Calculated properties

Crystal & Symmetry & Case & experimental value & Theory & Remark & Result \\
\hline
Ga$_4$P$_3$F$_3$ & C2, no. 5 & - & - & PET-MAD-S 1.6 (machine-learned potential) & - & K$_0$ 56 GPa \\
Pb$_2$MnS$_3$ & C2/m, no. 12 & +0.8% biaxial strain in the (100) plane & - & DFT (PBEsol) & - & magnetization M 0.00 μB per atom \\
IrNi$_3$Si$_8$ & P4/mmm, no. 123 & - & - & DFT (PBE) & - & calculated density 5.893 g cm⁻³; mean nearest-neighbor separation 2.368 Å; unit-cell edge length a 3.916 Å; lattice parameter c 10.90 Å; ⟨d⟩ from the Ir site to its 8 NNs 2.452 Å \\
MgCd2Ca2HgO6 & Cm & - & - & DFT (PBEsol) & doubtful & directional harmonic mean hole mass ⟨1/m$_h$*⟩⁻¹ 1.746 m_e \\
AlB$_2$N$_3$ & P3m1, no. 156 & - & - & vdW-DF-cx & doubtful: the average over energy may be far from the value at the Fermi level itself, and can even change the other way & mean density of states in a window of roughly ±0.4 eV centred on E$_F$ 0.180 states/eV per atom \\
KMgBi & P4/nmm & - & - & DFT-LDA & - & E$_{form}$ -0.57 eV per atom \\
LiBiTi$_2$O$_6$ & R3, no. 146 & - & - & DFT (r2SCAN) & - & average electron effective mass 1.66 m_e \\
NbMo$_2$ & I4/mmm, no. 139 & - & - & DFT (PBE) & - & volume 16.5 Å³ per atom \\
zinc-blende GaP & - & - & density = 4130 kg/m³ (cubic -43m), a = 5.45 Å (300 K) & DFT (PBEsol) & - & calculated density 4.165 g cm⁻³; mean nearest-neighbor separation 2.354 Å; unit-cell edge length a 5.435 Å; minimum Ga–neighbor distance d$_{min}$ 2.354 Å \\
cubic NaTaO$_3$ & - & +2% biaxial strain in the (001) plane & unstrained NaTaO3 (Pm-3m): volume = 12.15 Å³/atom (diffraction) & DFT-LDA & - & volume 12.5 Å³ per atom \\
InGa4AlN6 & Cm & +2% biaxial strain in the (010) plane & - & GFN1-xTB (tight binding) & - & volume 13.9 Å³ per atom \\
HfTi$_2$VSi$_4$ & Pmmm, no. 47 & - & - & PET-OMat-S (machine-learned potential) & - & K$_0$ 133 GPa \\
Mg$_2$HgZnS$_4$ & P4mm, no. 99 & - & - & DFT (r2SCAN) & doubtful: it relaxed to a cell whose proportions differ from the given one's by over 8% & mean density of states in a window of roughly ±0.2 eV centred on E$_F$ 0.073 states/eV per atom \\
W$_3$Mo$_2$ & C2/m, no. 12 & -1.6% biaxial strain in the (001) plane & - & PET-OMat-S (machine-learned potential) & - & volume 15.7 Å³ per atom \\
KScHf$_2$O$_6$ & Amm2, no. 38 & - & - & DFT (r2SCAN) & - & directional harmonic mean hole mass ⟨1/m$_h$*⟩⁻¹ 1.758 m_e \\
Hf$_4$CNS$_2$ & P$\bar{3}$m1, no. 164 & - & - & vdW-DF & - & mean density of states in a window of roughly ±0.4 eV centred on E$_F$ 0.320 states/eV per atom \\
TaTe$_4$ & P4/mcc, no. 124 & - & - & DFT (PBE) & - & K$_0$ 33 GPa \\
Ba4Hf3ZrO10S2 & P4mm & -1% biaxial strain in the (001) plane & - & DFT (PBE) & - & unit-cell edge length a 5.899 Å; lattice parameter c 9.422 Å; calculated density 7.090 g cm⁻³; mean nearest-neighbor separation 2.297 Å; shortest Ba–neighbor distance in the first coordination shell 2.909 Å; distance from barium to the furthest atom in its first coordination sphere 2.964 Å \\
PbCr$_2$Nb$_2$O$_9$ & Cmc2$_1$, no. 36 & - & - & PBE+U & - & volume 13.6 Å³ per atom \\
HfSeTe & P21/m & - & - & PET-MAD-S 1.6 (machine-learned potential) & doubtful: it includes the strain energy of another functional's geometry & total energy with respect to the P3m1-ordered phase -1.984 meV/atom \\
V3Zn & Pmm2 & - & - & vdW-DF-cx & doubtful & Fermi velocity averaged over the Fermi surface 2.355 10⁵ m/s \\
InGaSTe & Pm, no. 6 & +1.6% biaxial strain in the (001) plane & - & AM05 & - & volume 30.3 Å³ per atom \\
orthorhombic tridymite (SiO$_2$) & C222$_1$, no. 20 & +1.5% uniaxial strain along [010] & - & revPBE & doubtful & directional harmonic mean hole mass ⟨1/m$_h$*⟩⁻¹ 2.671 m_e \\
Sb$_2$SeTe$_2$ & - & ultrathin sheet, +4.8% biaxial strain in its plane & - & DFT (PBE) & - & mean nearest-neighbor separation 3.058 Å; geometric thickness (center to center of the outermost atoms) 6.758 Å; shortest Se–neighbor distance in the first coordination shell 3.085 Å; distance from selenium to the furthest atom in its first coordination sphere 3.085 Å \\